1. intermetallic Sc3HfPd4 in R-3m, #166, Nb-on-Hf substitution, 1 out of 4: HSE06 mean density of states in a window of roughly ±0.4 eV centred on E_F 0.554 states/eV per atom
2. tetragonal dichromium boride: rev-vdW-DF2 mean density of states in a window of roughly ±0.4 eV centred on E_F 0.845 states/eV per atom
3. Sc8Si3Te4Se in R-3m, #166: optB88-vdW mean density of states in a window of roughly ±0.4 eV centred on E_F 0.368 states/eV per atom
4. TiMo5Pt2 in P-4m2: r2SCAN mean density of states in a window of roughly ±0.4 eV centred on E_F 0.972 states/eV per atom
5. CaCu6As2 (calcium copper arsenide) in P4/mmm, #123, neutral As interstitial, simulation box of 36 atoms: PBEsol mean density of states in a window of roughly ±0.4 eV centred on E_F 0.324 states/eV per atom
6. intermetallic YCu2Zn in Pnma, #62: HSE12+SOC mean density of states in a window of roughly ±0.4 eV centred on E_F 0.373 states/eV per atom
7. intermetallic Ti5Ta in P-62m, #189, Mo-on-Ta substitution, 1 out of 6: mBEEF mean density of states in a window of roughly ±0.4 eV centred on E_F 1.355 states/eV per atom
8. Cu4O3 (copper oxide) in I41/amd, #141: r2SCAN+D3(BJ)-ATM mean density of states in a window of roughly ±0.4 eV centred on E_F 0.171 states/eV per atom, degree of spin polarisation around E_F -8.32 %, maximum spin magnetic moment on a single atom 0.624 μ_B [experiment: ordered moment = 0.46 μB (single crystal, for Cu, single-crystal neutron diffraction)]
9. SrGaBi in Pnma, neutral Ga-on-Bi antisite, 24-atom cell: PBEsol mean density of states in a window of roughly ±0.4 eV centred on E_F 0.298 states/eV per atom
10. C15 NbCo2: HSE06 mean density of states in a window of roughly ±0.4 eV centred on E_F 0.841 states/eV per atom
11. HfNbTi2O8 (hafnium niobium titanium oxide) in C222, #21: HSE06 mean density of states in a window of roughly ±0.4 eV centred on E_F 0.137 states/eV per atom, degree of spin polarisation around E_F 72.05 %, maximum spin magnetic moment on a single atom 0.378 μ_B
12. A15 triniobium germanide, vanadium-on-Nb substitution, 1 out of 24: r2SCAN mean density of states in a window of roughly ±0.4 eV centred on E_F 1.047 states/eV per atom
13. MgFeC2O6 in R-3, #148, Al-on-Fe substitution, 1 out of 4: r2SCAN+rVV10 mean density of states in a window of roughly ±0.4 eV centred on E_F 0.111 states/eV per atom, degree of spin polarisation around E_F -99.96 %, net spin magnetisation per cell 11 μ_B, maximum spin magnetic moment on a single atom 3.344 μ_B
14. ZrSnS3Se in Cm, #8, Br-on-S substitution (site 4 of 6), 8.33% Br doping: HSE12s mean density of states in a window of roughly ±0.4 eV centred on E_F 0.104 states/eV per atom
15. cubic BaNbO3: r2SCAN-L (remark: doubtful) mean density of states in a window of roughly ±0.4 eV centred on E_F 0.302 states/eV per atom
16. Hf2PdNi3Al2 in P3m1: LDA mean density of states in a window of roughly ±0.4 eV centred on E_F 0.569 states/eV per atom